compound, space group, case, observed, theory, G-modulus [GPa], Young's modulus [GPa]
LiTaTe4Tl2, I-42m, -, -, r2SCAN+rVV10, 11.7, 30
SbScSe3, Pnma, -, -, r2SCAN+rVV10, 19, 49
B2NbO8Ta, I-4m2, -, -, r2SCAN+rVV10, 167, 422
Al2CO, Pna21, -, -, PBE, 82.5, 209
Cu6GaGe, Pmm2, -, -, r2SCAN, 54, 145
ZrBi, Cmcm, -, -, PBE, 48, 122
PtSiTa, Pnma, -, -, r2SCAN, 82, 220
CaLi2O4Si, I-42m, -, -, r2SCAN, 60, 151
B6TaTb2, P6/mmm, -, -, PBE, 187.6, 431
LiGa2BrCl6, Cc, -, -, r2SCAN+rVV10, 2.7, 7
Al3FeO6, Pna21, -, -, r2SCAN+U, 100.4, 260
antifluorite Li2O, -, -, Young's modulus 140 GPa (ceramic), PBE, 68, 159
NaSe3Tl, Cmc21, -, -, r2SCAN+rVV10, 11, 30
nevskite (BiSe), P-3m1, -, -, r2SCAN+rVV10, 19, 47
Ni2Si2Tm, I4/mmm, -, -, PBE, 69, 179
AgAuTi6, P4/mmm, nonmagnetic calculation, -, r2SCAN, 10, 30
CrMgN2, P63/mmc, -, -, r2SCAN, 196, 449
Fe4P12Sc, Im-3, -, -, r2SCAN, 119, 289
IrRe3, P63/mmc, -, -, PBE, 205.4, 518
AsCaNa, Pnma, -, -, r2SCAN+rVV10, 15, 37
CoGe2O6Rb, Cmcm, -, -, r2SCAN+rVV10, 39, 101
L12 TiPt3, Pm-3m, -, -, PBE, 111, 288
Tc3Ti, Fm-3m, -, -, r2SCAN, 124, 323
As4Au2Eu3Zn2, P-3m1, -, -, r2SCAN, 35, 90
AuLiO2, I4122, -, -, r2SCAN, 27, 75
Cl2LiY, P63/mmc, nonmagnetic calculation, -, r2SCAN, 33, 80
Cs4O12RaU3, Fmm2, -, -, r2SCAN+rVV10, 23, 60
orthorhombic MgN2Si, Pna21, -, "shear modulus 113 GPa (powder), Young's modulus 281 GPa (ceramic)", r2SCAN, 114, 284
B2BaHfO6, R-3c, -, -, r2SCAN, 38, 101
SnTi5, Cmmm, -, -, r2SCAN, 37, 99
AuBi2Cs5, I4/mcm, -, -, r2SCAN+rVV10, 5, 14
Gd2NTl, P63/mmc, -, -, r2SCAN, 44, 112